Calculated properties

[DFT (r2SCAN)] hexagonal cesium cadmium bromide: volume per atom = 35 A^3/atom [measured: CsCdBr3 (P63mc): volume 34.87 Å³/atom (293 K, diffraction)]